According to PET-MAD-S 1.6+D3(BJ) (machine-learned potential), RbMg4Sb3 [P4/mmm] (at 4 GPa) (remark: without LO-TO splitting) has a highest phonon wavenumber at q = 0 (without LO–TO splitting) of 303 1/cm. According to DFT (PBEsol), Cl6 Cs1 In1 Tl2 [R3, rhombohedral] (cell parameters taken from CsK2InCl6) (remark: without LO-TO splitting) has a highest phonon wavenumber at q = 0 (without LO–TO splitting) of 260 1/cm. According to DFT (PBEsol), Pd1 Sb2 [Pnnm, orthorhombic] (under uniaxial strain of -1.2% in the [010] direction) (remark: without LO-TO splitting) has a highest phonon wavenumber at q = 0 (without LO–TO splitting) of 212 1/cm. At the DFT (PBEsol) level, As2 Mg3 Na1 P1 Zn1 [Pmm2, orthorhombic] (remark: without LO-TO splitting) shows a highest phonon wavenumber at q = 0 (without LO–TO splitting) of 330 1/cm. At the r2SCAN meta-GGA level, Br6 In1 K2 Tl3 [C2, monoclinic] (+1.5% (001) biaxial strain) (remark: without LO-TO splitting) shows a highest phonon wavenumber at q = 0 (without LO–TO splitting) of 124 1/cm. According to HSE06 hybrid DFT, Hg3 S4 Se2 Zn3 [Cm, monoclinic] (remark: without LO-TO splitting) has a highest phonon wavenumber at q = 0 (without LO–TO splitting) of 315 1/cm. According to r2SCAN meta-GGA, ferruccite (NaBF4) [Cmcm] (at 4.5 GPa) (remark: without LO-TO splitting) has a highest phonon wavenumber at q = 0 (without LO–TO splitting) of 1131 1/cm. According to DFT (PBEsol), Hf1 N2 O1 Ti1 [I4mm, tetragonal] (-0.8% (110) biaxial strain) (remark: without LO-TO splitting) has a highest phonon wavenumber at q = 0 (without LO–TO splitting) of 833 1/cm. According to PET-OMat-S (machine-learned potential), ordered HgS0.25Se0.25Te0.5 [Amm2, orthorhombic] (remark: without LO-TO splitting) has a highest phonon wavenumber at q = 0 (without LO–TO splitting) of 201 1/cm. According to PET-OMAD-S (machine-learned potential), Pb6 S1 Se5 [C2/m, monoclinic] (remark: without LO-TO splitting) has a highest phonon wavenumber at q = 0 (without LO–TO splitting) of 160 1/cm. According to DFT (PBEsol), Cr1 Si2 [Fddd, orthorhombic] (+3% (001) biaxial strain) (remark: without LO-TO splitting) has a highest phonon wavenumber at q = 0 (without LO–TO splitting) of 506 1/cm. Experimentally, Cr1 Si2 (P6222) has a highest zone-centre phonon of 456 cm⁻¹ (the highest Raman-active mode, at 295 K, by Raman spectroscopy, on a single crystal). According to r2SCAN meta-GGA, ordered Hf0.5Zr0.5TaGe [I4mm, tetragonal] ([110] axis strained by +1%, remaining dimensions unchanged) (remark: without LO-TO splitting) has a highest phonon wavenumber at q = 0 (without LO–TO splitting) of 240 1/cm. At the rVV10 level, ordered Sb2Se2Te0.5S0.5 [P2/m, monoclinic] (-0.5% (001) biaxial strain) (remark: without LO-TO splitting) shows a highest phonon wavenumber at q = 0 (without LO–TO splitting) of 192 1/cm. According to r²SCAN+D3(BJ), BrCl [Cmcm] (remark: doubtful: it relaxed to a cell whose proportions differ from the given one's by over 8%; without LO-TO splitting) has a highest phonon wavenumber at q = 0 (without LO–TO splitting) of 279 1/cm. According to r2SCAN meta-GGA, Ti2ZnGe3 [Amm2] (+2% biaxial strain in the (100) plane) (remark: without LO-TO splitting) has a highest phonon wavenumber at q = 0 (without LO–TO splitting) of 301 1/cm. According to r2SCAN meta-GGA, RuCo2Ni2 [R-3m] (+1.6% biaxial strain in the (0001) plane, other dimensions held) (remark: without LO-TO splitting) has a highest phonon wavenumber at q = 0 (without LO–TO splitting) of 274 1/cm.